Calculated properties

[DFT (PBEsol)] HgZn3S3Te (space group Cm), -1.5% uniaxial strain along [001]: unit cell dimension a = 14.92 Å, lattice constant b = 3.979 Å, unit-cell edge length c = 6.787 Å, ρ = 5.733 g/cm^3, mean nearest-neighbour distance = 2.402 Å, shortest S–neighbor distance in the first coordination shell = 2.348 Å
[PET-MAD-S 1.6 (machine-learned potential)] NbCrN (space group P4/nmm, no. 129), biaxial ε∥ = -1.5%, (001) plane: lowest optical phonon frequency at Γ (imaginary shown as negative) = 140.8 cm-1
[DFT (PBEsol)] MgAlSi (space group P4/nmm, no. 129), with the lattice vectors of NaAlSi: mean nearest-neighbour distance = 2.775 Å, ⟨d⟩ from the Mg site to its 13 NNs = 3.289 Å
[DFT (LDA)] YInN2 (space group P4/mmm) (remark: doubtful: it includes the strain energy of another functional's geometry): ΔE relative to the Cmmm configuration = 36.54 meV atom⁻¹
[SevenNet-0 (machine-learned potential)] In2GaAlO6 (space group R3, no. 146), biaxial ε∥ = +0.8%, (0001) plane: elastic strain energy = 1.683 meV atom⁻¹, direction-averaged in-plane stress σip (positive for tension) = 2.927 GPa
[PBE+D3] GaBAs2 (space group R3m, no. 160): volume per atom = 18.4 Å^3/atom
[DFT (PBE)] ReTe2, sheet, with the lattice vectors of WTe2: magnetic moment per atom = 0.30 μB/atom
[HSE06@PBE] Cs2Al2SO3 (space group R-3m, no. 166): computed minimum vertical band gap = 4.774 eV
[DFT (PBE)] TaSi5C6 (space group P31m, no. 157): computed electronic band gap = 0.00 eV
[DFT (PBE)] LiAsO2 (space group R-3m, no. 166), with the lattice vectors of LiSbO2: mean nearest-neighbour distance = 2.313 Å, ⟨d⟩ from the As site to its 6 NNs = 2.277 Å
[MACE-MPA-0 (machine-learned potential)] Ba2HgZnO4 (space group P2, no. 3), +4.5% (100) biaxial strain, out-of-plane dimension fixed: elastic strain energy = 32.85 meV atom⁻¹, direction-averaged in-plane stress σip (positive for tension) = 5.417 GPa
[DFT (PBEsol)] SrFe2SnO6 (space group P4/mmm, no. 123), under 8 GPa pressure (remark: doubtful): volume per atom = 10.4 Å^3/atom
[RPBE] MnP-type NiGe: density of states within about 0.2 eV of the Fermi energy = 0.296 states/eV per atom
[HSE06@PBE] InGaSTe (space group Pm, no. 6): computed minimum vertical band gap = 1.688 eV
[DFT (PBEsol)] rock-salt MgS: average ε∞ = 5.537; vs experiment: electronic permittivity = 5.11 (rock-salt)
[DFT (PBEsol)] Li4GeO4 (space group P-1, no. 2): volume per atom = 9.8 Å^3/atom; vs experiment: Li4GeO4 (Cmcm): volume = 9.60 Å³/atom (diffraction)